Simulation summary

hybrid DFT (HSE06) predicts that W₂VSnSe₈ (#156) (on the lattice of W2VSnS8) has a density of states within about 0.4 eV of the Fermi level of 0.270 states/eV per atom.
PET-MAD-S 1.6 (machine-learned potential) gives CdPb₅S₂Se₄ (#1) a formation energy of -0.68 eV per atom.
hybrid DFT (HSE06) predicts that Mn₃Pt (#223) has a computed band gap of 0.00 eV. Experiment gives Mn3Pt (cubic L1_2, Pm-3m) a band gap of 0 eV (metallic, no gap).
DFT (r2SCAN) predicts that Ti₂Pd₂GaSb (#40) has a volume of 18.6 Å³ per atom.
PET-OMAD-S (machine-learned potential) gives Ge₃Si₆C (#160) (+2% biaxial strain in the (0001) plane, other dimensions held) an energy relative to the unstrained cell of 9.233 meV/atom and a mean in-plane stress, positive in tension of 3.818 GPa.
PET-OMAD-S (machine-learned potential) gives AgCu₂Al (#6) (+1.2% uniaxial strain along [010]) a volume of 13.7 Å³ per atom.
DFT (r2SCAN) gives Cu3SbSe4 (I-42m) (-1.5% biaxial strain in the (110) plane) a density of states within about 0.2 eV of the Fermi level of 0.252 states/eV per atom, an energy relative to the unstrained cell of 3.449 meV/atom and a mean in-plane stress, positive in tension of -1.551 GPa.
HSE06+D3(BJ) predicts that C₁₄H₁₀P₂ (#14) (remark: doubtful: it includes the strain energy of another functional's geometry) has a formation energy of 0.07 eV per atom.
PET-OMat-S (machine-learned potential) gives FeNi₅Al (#123) (remark: not the ground state) a volume of 12.1 Å³ per atom.
HSEsol predicts that CsNaInBi (#160) has a mean electron effective mass of 0.33 electron masses.
PBEsol+DMFT gives Sc₂MnCuAl₄ (#38) a largest lasting moment of a d shell in the paramagnet of 1.750 μB, a largest instantaneous moment of a d shell of 2.496 μB and a mass enhancement of the quasiparticles of 2.427.
BEEF-vdW gives SrTa₂O₆ (strontium metatantalate) (#12) (+1% biaxial strain in the (100) plane) an energy relative to the unstrained cell of 1.540 meV/atom and a mean in-plane stress, positive in tension of 1.824 GPa.